DFT results

optB86b-vdW predicts that TaCrN2 (space group P4/mmm) (+4.5% biaxial strain in the (001) plane, other dimensions held) has a density of states within about 0.2 eV of the Fermi energy of 0.467 states/eV per atom, a mean Fermi speed of 5.951 10⁵ m/s, a spin polarization P close to the Fermi level of 14.23 %, a largest on-site spin moment of 2.821 μB, a ΔE vs. the undeformed cell of 73.23 meV atom⁻¹ and a mean in-plane stress (negative in compression) of 22.70 GPa. r2SCAN gives In$_3$PdNi$_2$ (space group Cmmm) a density of states within about 0.2 eV of the Fermi energy of 0.469 states/eV per atom. LDA gives Cs2TlMnF6 (space group Fm-3m) a density of states within about 0.2 eV of the Fermi energy of 0.377 states/eV per atom, a spin polarization P close to the Fermi level of 100 % and a largest on-site spin moment of 3.595 μB. As measured, unstrained RuSrO3 (Pnma) has an ordered moment of 1.4 μB (for Ru, neutron powder diffraction). r2SCAN predicts that tetragonal perovskite RuSrO$_3$ (space group I4/mcm) (-3% biaxial strain in the (001) plane, other dimensions held) has a density of states within about 0.2 eV of the Fermi energy of 0.229 states/eV per atom, a spin polarization P close to the Fermi level of -90.20 %, a largest on-site spin moment of 1.412 μB, a ΔE vs. the undeformed cell of 32.47 meV atom⁻¹ and a mean in-plane stress (negative in compression) of -14.72 GPa. PBEsol gives MnS (space group P63/mmc) (remark: doubtful) a density of states within about 0.2 eV of the Fermi energy of 0.111 states/eV per atom. PBE predicts that Al$_3$Co (space group P4/mmm) has a density of states within about 0.2 eV of the Fermi energy of 0.454 states/eV per atom, a mean Fermi speed of 5.760 10⁵ m/s, a Hill shear modulus of 28.42 GPa, a Hill Young's modulus E$_H$ of 78.28 GPa, a single-crystal elastic constant C11 of 211.3 GPa and a single-crystal elastic constant C12 of 70.98 GPa. PBE predicts that AuSb$_3$ (space group P4/mmm) (on the lattice of AuBi3) (remark: doubtful) has a density of states within about 0.2 eV of the Fermi energy of 0.523 states/eV per atom and a mean Fermi speed of 9.640 10⁵ m/s. LDA gives PtW (space group Pmma) (-3% biaxial strain in the (100) plane, other dimensions held) a density of states within about 0.2 eV of the Fermi energy of 0.612 states/eV per atom, a mean Fermi speed of 4.333 10⁵ m/s, a ΔE vs. the undeformed cell of 77.07 meV atom⁻¹ and a mean in-plane stress (negative in compression) of -30.07 GPa. PBE gives TiNiY$_2$O$_6$ (space group P4/mmm) (remark: not the ground state) a density of states within about 0.2 eV of the Fermi energy of 0.192 states/eV per atom and a spin polarization P close to the Fermi level of 5.03 %. r2SCAN gives RhW (space group P4/mmm) a density of states within about 0.2 eV of the Fermi energy of 0.441 states/eV per atom and a mean Fermi speed of 7.931 10⁵ m/s. WC gives InBSb2 (space group Pmma) a density of states within about 0.2 eV of the Fermi energy of 0.325 states/eV per atom. PBE predicts that InBe$_3$PAs$_2$ (space group P-6m2) has a density of states within about 0.2 eV of the Fermi energy of 0.292 states/eV per atom. r2SCAN predicts that Nb$_2$TaC$_3$ (space group P-6m2) (on the lattice of TaNb2N3) has a density of states within about 0.2 eV of the Fermi energy of 0.674 states/eV per atom. LDA gives CoMnSr$_2$O$_6$ (space group P4/mmm) (-1.6% biaxial strain in the (100) plane) a density of states within about 0.2 eV of the Fermi energy of 0.665 states/eV per atom, a spin polarization P close to the Fermi level of 12.90 %, a largest on-site spin moment of 2.155 μB, a ΔE vs. the undeformed cell of 5.561 meV atom⁻¹ and a mean in-plane stress (negative in compression) of -5.229 GPa. LDA gives Mn3Ni3AsP2 (space group P-6) (remark: not the ground state) a density of states within about 0.2 eV of the Fermi energy of 0.758 states/eV per atom, a spin polarization P close to the Fermi level of -28.56 % and a largest on-site spin moment of 2.828 μB. PW91 gives Cr$_4$TaCN$_4$ (space group P3m1) a density of states within about 0.2 eV of the Fermi energy of 0.589 states/eV per atom.